When cubic TiTa2Nb (F-43m) is calculated with r²SCAN, the density of states at the Fermi energy is 1.41 per eV per atom.
When cubic ScMgIrPt (F-43m) is calculated with r²SCAN, the interband imaginary permittivity ε″ at 0.5 eV is 140, the interband imaginary permittivity ε″ at 0.75 eV is 86, the interband imaginary permittivity ε″ at 1 eV is 47, the interband imaginary permittivity ε″ at 1.25 eV is 28, the interband imaginary permittivity ε″ at 1.5 eV is 17 and the interband imaginary permittivity ε″ at 2 eV is 11.
We ran r2SCAN+U on NaMn2AsO6 (R3) and found that its total magnetic moment per atom is 0.80 μ_B/atom.
We ran r²SCAN on hexagonal DyRhIn (P-62m) and found that its Dy 5d orbital occupancy per atom is 2.0, its occupied Dy 5d band centre relative to EF is -2.38 eV, its Rh 4d orbital occupancy per atom is 8.5, its occupied Rh 4d band centre relative to EF is -2.25 eV, its In 5s orbital occupancy per atom is 1.1 and its occupied In 5s band centre relative to EF is -6.01 eV.
We ran r²SCAN on tetragonal Ti2Mn2RhIrSi2 (P-4m2) and found that its convex hull distance ΔE_hull is 73 meV per atom, its atomisation energy per atom is 5.44 eV per atom, its D_calc is 9.15 g/cc and its heat of formation with spin-orbit effects included is -0.725 eV per atom.
When AcMo3(BO3)4 (R32) is calculated with r2SCAN+U, the mean combined spin moment of each Mo atom and the polarization it induces is 3 μB.
When monoclinic HfZrPt2Sn2 (Pm) is calculated with HSE, the computed band gap Eg is 1.25 eV.
When MgCu2-type YNi2 is calculated with r²SCAN, the Y 4d orbital occupancy per atom is 2.3, the occupied Y 4d band centre relative to EF is -2.58 eV, the Ni 3d orbital occupancy per atom is 8.9 and the occupied Ni 3d band centre relative to EF is -1.92 eV.
We ran HSE on cubic K2NaVBr6 (Fm-3m) and found that its computed band gap Eg is 2.61 eV.
We ran r2SCAN+rVV10 shifted to the HSE06 gap on monoclinic Rb2CaCu2Cl6 (C2/m) and found that its refractive index at 5° from [001] at a wavelength of 589 nm is 1.72, its index of refraction along b at a wavelength of 589 nm is 1.73 and its n(589 nm) nearly ⊥ bc is 1.75.
When cubic Er3Ru4Ge13 (Pm-3n) is calculated with r²SCAN, the atomic volume is 18.0 Å3/atom.
When rhombohedral Mg3CdCl8 (R-3m) is calculated with r2SCAN+rVV10 shifted to the HSE06 gap, the zero-frequency electronic refractive index is 1.74, the electronic dielectric constant is 3.02, the index of refraction at 589 nm is 1.76, the birefringence in the long-wavelength limit is 0.032, the birefringence at 589 nm is 0.034 and the constringence is 49.
We ran r²SCAN on WMnRh2 (P4/mmm) and found that its average Bader volume of W is 14.5 Å^3, its average Bader volume of Mn is 10.2 Å^3 and its average Bader volume of Rh is 15.7 Å^3.
We ran r2SCAN+rVV10 on monoclinic La6BiAs2S3 (C2/m) and found that its elastic modulus c44 is 74.3 GPa, its elastic modulus c55 is 33.2 GPa, its elastic modulus c66 is 30.3 GPa, its elastic modulus c15 is 20.8 GPa, its elastic modulus c25 is -10.4 GPa and its elastic modulus c35 is -7.4 GPa.
When monoclinic C22H12S (P21) is calculated with r2SCAN+rVV10, the atomic volume is 9.4 Å3/atom. As measured, it has a volume of 9.98 Å³/atom (298 K, diffraction).
When orthorhombic Mn6Co5Ru (Immm) is calculated with r²SCAN, the ΔEf is -0.10 eV per atom.
When Pt3AgZn6 (P21/m) is calculated with r²SCAN, the ΔEf is -0.39 eV per atom.
We ran r²SCAN on trigonal RhPdBi2 (P-3m1) and found that its interband imaginary permittivity ε″ at 0.5 eV is 55, its interband imaginary permittivity ε″ at 0.75 eV is 53, its interband imaginary permittivity ε″ at 1 eV is 50, its interband imaginary permittivity ε″ at 1.25 eV is 33, its interband imaginary permittivity ε″ at 1.5 eV is 20 and its interband imaginary permittivity ε″ at 2 eV is 16.
We ran r2SCAN+rVV10 on RbK2Bi (P-6m2) and found that its nearest-neighbour K–Bi distance is 3.57 Å and its smallest rubidium–rubidium separation d_min is 3.70 Å.
When Sr3MgIn3 (C2/m) is calculated with r²SCAN, the nearest-neighbour Mg–In distance is 2.93 Å, the smallest indium–indium separation d_min is 2.94 Å and the nearest-neighbour Sr–In distance is 3.50 Å.
We ran r²SCAN on cubic NbCo4Ga (F-43m) and found that its Nb 4d contribution to N(EF) in states per eV per Nb atom is 0.36, its Co 3d contribution to N(EF) in states per eV per Co atom is 1.15, its Ga 4s contribution to N(EF) in states per eV per Ga atom is 0.016 and its Ga 4p contribution to N(EF) in states per eV per Ga atom is 0.13.
When monoclinic Ba3Pt4Zn7 (C2/m) is calculated with r²SCAN, the 400–700 nm absorption cross section per volume of a sphere in water in the small-particle limit is 24 μm²/μm³ and the 700–1350 nm absorption cross section per volume of a sphere in water in the small-particle limit is 6.4 μm²/μm³.
When SrPa2S6 (P-31m) is calculated with r2SCAN + SOC, the Eg (r2SCAN+SOC) is 1.92 eV.
We ran r2SCAN+U on triclinic MgNiCo2O6 (P-1) and found that its density of states effective mass for electrons is 8.8 m₀, its effective conduction band density of states (300 K) is 6.5e+20 cm^-3, its gap to the next-higher conduction band in the same spin channel is 0.05 eV, its effective hole mass is 5.1 m₀, its hole density-of-states effective mass is 7.3 m₀ and its Nv at 300 K is 5e+20 cm^-3.